When MoGaGe in P3212 is calculated with DFT (r2SCAN), the E_f is -0.14 eV per atom. When the (001) surface of epsilon-Ag3Sn in Pmmn is calculated with DFT (r2SCAN), the E_surf is 0.68 J/m². We ran hybrid DFT (HSE06) on Rb2ZrTe3 in P21/c and found that its calculated smallest valence-to-conduction band separation at the same k-point is 0.81 eV. We ran hybrid DFT (HSE06) on Cu2MgSiSeS3 in Cm and found that its largest eigenvalue of the κ_l tensor at 300 K (HSE06 + BTE) is 5.21 W/m-K. When cubic GeTe in Fm-3m is calculated with DFT (r2SCAN), the bulk modulus is 52 GPa. As measured, GeTe (R3m) has a bulk modulus of 35 GPa (synchrotron powder XRD in a diamond anvil cell). When BaMn2As2 in P-3m1 is calculated with DFT (r2SCAN), the maximum on-site magnetic moment is 4.09 Bohr magnetons, the net magnetization is 0.00 T and the lowest energy among non-FM spin configurations, referenced to FM is -268 meV per magnetic atom. Experimentally, BaMn2As2 (tetragonal ThCr2Si2-type, I4/mmm) has an ordered moment of 3.88 μB (for Mn, 10 K, neutron powder diffraction). We ran Boltzmann equation in the hybrid HSE06, with V's mass set to 74.9 on Mg2VN3 in Cmc21 (temperature: 300, mass of: V, mass: 74.9) and found that its ⟨κ_l⟩ (300 K, BTE, HSE06, one element assigned a different mass) is 33.12 W/m-K, its largest principal value of the HSE06 BTE lattice thermal conductivity tensor at 300 K after mass substitution on one element is 35.41 W/m-K, its lowest directional κ_L at 300 K from the HSE06 phonon Boltzmann transport equation with one element's mass modified is 30.05 W/m-K, its phonon thermal conductivity anisotropy (highest/lowest direction) at 300 K from the Boltzmann equation in HSE06, with mass substitution on one element is 1.18, its directionally averaged lattice thermal conductivity of the isotopically pure crystal at 300 K from the Boltzmann transport equation using HSE06, with an altered atomic mass for one element is 33.87 W/m-K and its phonon ⟨Γ/ω⟩ at 300 K (HSE06, BTE, modified mass for one element) is 0.82 %. We ran r2SCAN+rVV10 on Hg3TeS2 in Fdd2 and found that its magnetic moment is 0.00 μB per atom. When the (01-18) surface of Ta3C2 in R-3m is calculated with DFT (r2SCAN), the vacuum work function is 3.58 eV. We ran DFT (r2SCAN) on the (001) surface of NiMnO2(OH) in Cmc21 (remark: may be polar) and found that its E_surf is 1.20 J/m². We ran DFT (r2SCAN) on mullite-type YMn2O5 and found that its volumetric mass density is 5.33 g/cm^3, its energy above the convex hull of competing phases is -58 meV per atom and its atomization energy per atom is 5.83 eV per atom. When Ba2Sc2O5 in Ima2 is calculated with hybrid DFT (HSE06), the calculated smallest valence-to-conduction band separation at the same k-point is 4.32 eV, the calculated band gap with SOC is 4.31 eV, the volumetric mass density is 5.05 g/cm^3 and the energy above the convex hull of competing phases is 23 meV per atom. We ran r2SCAN+rVV10 on K2Sn2S3 in I213 and found that its E_f is -0.91 eV per atom. We ran DFT (r2SCAN) on LiNd6O4(BO3)3F2 in C2/c and found that its E_f is -3.45 eV per atom. We ran optB86b-vdW on Lu2Se in P63/mmc and found that its volume is 25.3 A^3/atom. We ran the Boltzmann equation for a metal (r2SCAN, scaled by Ziman's formula, with PBEsol's spin-orbit correction) on YHfZr2N4 in R3m and found that its Ziman resistivity ρ_e-ph at T = 77 K (r²SCAN plus SOC correction, if any) is 1.80 μΩ·cm. When LiSrBi in Pnma is calculated with DFT (r2SCAN), the E_f is -1.01 eV per atom. When CuMg2GaSe4 in I-42m is calculated with DFT (r2SCAN), the bulk modulus is 58 GPa. We ran r2SCAN+rVV10 on zinc-blende ZnSe in F-43m and found that its max. AOFM for longitudinal acoustic waves is 6.08 10⁻¹⁵ s³/kg, its largest Brillouin scattering figure of merit n⁷p²/ρv is 21.6 10⁻⁹ m² s/kg, its pressure coefficient of the mean refractive index is -2.91 10⁻³ per GPa and its max. stress optical coefficient (SOC) is 22 per TPa. We ran r2SCAN, with PBEsol+U's ε∞ on Ca3Mo2O7 in Cmc21 and found that its ε_s is 18.6. When MgMnO3 in R-3 is calculated with r2SCAN+U (remark: without scattering by spins), the κ_L along a at 300 K (BTE, r2SCAN+U) is 24.46 W/m-K, the r2SCAN+U phonon thermal conductivity in the b direction at 300 K from the Boltzmann transport equation is 24.46 W/m-K, the c-axis lattice thermal conductivity at 300 K from the Boltzmann transport equation with r2SCAN+U is 18.34 W/m-K, the lattice thermal conductivity along the most conductive direction at 300 K (BTE, r2SCAN+U) is 24.46 W/m-K and the average lattice thermal conductivity of the isotopically pure crystal at 300 K (BTE, r2SCAN+U) is 22.73 W/m-K. We ran AMSET without the carriers' screening of phonons (r2SCAN's bands fitted to HSE06's, with spin-orbit coupling) on BiScS3 in Pnma (temperature: 600, bands: hse06, carriers: holes, doping: 19) and found that its AMSET-predicted Seebeck coefficient α at n_h = 10¹⁹ cm⁻³ and T = 600 K is 441 μV/K, its p-type PF_max (AMSET, 600 K) is 4.2 μW/(cm K²), its peak thermoelectric power factor (PF) for holes along the most favorable axis calculated with AMSET at 600 K is 6.3 μW/(cm K²), its p-type power factor anisotropy at 600 K (AMSET, best-axis peak over worst-axis value at the same doping) is 3.0 and its p-type zT_max at 600 K for an assumed κ_lat is 0.23. We ran Boltzmann equation in r2SCAN on spinel CdIn2O4 and found that its r2SCAN BTE coherent share of κ_lat at 300 K is 3.23 %, its ratio of κ_L in the most conductive direction to that in the least conductive at 300 K (Boltzmann transport, r²SCAN) is 1.00, its smallest principal value of the lattice thermal conductivity tensor at 300 K from the Boltzmann transport equation with r²SCAN is 16.54 W/m-K, its mean phonon Γ/ω at 300 K (r2SCAN BTE) is 1.43 %, its mean κ_lat at T = 300 K obtained by solving the phonon Boltzmann equation with r2SCAN force constants is 16.54 W/m-K and its r2SCAN orientationally averaged lattice thermal conductivity κ_lat for 20 nm grains at 300 K is 3.76 W/m-K. We ran DFT (PBEsol) on Y3Pd2 in R-3 and found that its resistivity ρ at 300 K is 212.0 μΩ·cm.